PBE gives monoclinic Rb3Cu4Se4 in #12 an average volume per atom of 26.3 Å3/atom.

r²SCAN gives rhombohedral Ba3Pd8 in #160 an average volume per atom of 21.8 Å3/atom.

r2SCAN+rVV10 predicts that orthorhombic BaSr2Pt3 in #63 has an average volume per atom of 26.9 Å3/atom.

r²SCAN gives Y2Os5B4 in Fmmm an average volume per atom of 13.9 Å3/atom.

PBE gives tetragonal LiMgHf2Ge2 in #115 an average volume per atom of 18.0 Å3/atom.

optB86b-vdW gives rhombohedral GaAlPSe in #160 an average volume per atom of 22.8 Å3/atom.

r²SCAN predicts that Rb3MoO4(OH) in C2 has an average volume per atom of 18.8 Å3/atom.

Experimentally, PbBrF (P4/nmm) has a volume of 22.10 Å³/atom (diffraction). r²SCAN predicts that matlockite-type PbBrF has an average volume per atom of 22.5 Å3/atom.

When Li4MoO5 (P-1) is measured, the volume is 8.91 Å³/atom (diffraction). r²SCAN predicts that triclinic Li4MoO5 in #2 has an average volume per atom of 8.8 Å3/atom.

Experimentally, AgO (C2/c) has a volume of 13.33 Å³/atom (diffraction). r²SCAN predicts that AgO in Fm-3m has an average volume per atom of 12.3 Å3/atom.

r2SCAN+rVV10 predicts that monoclinic Hg2P3Cl in #15 has an average volume per atom of 21.9 Å3/atom.

BEEF-vdW gives cubic TbAl2 in #227 an average volume per atom of 20.3 Å3/atom.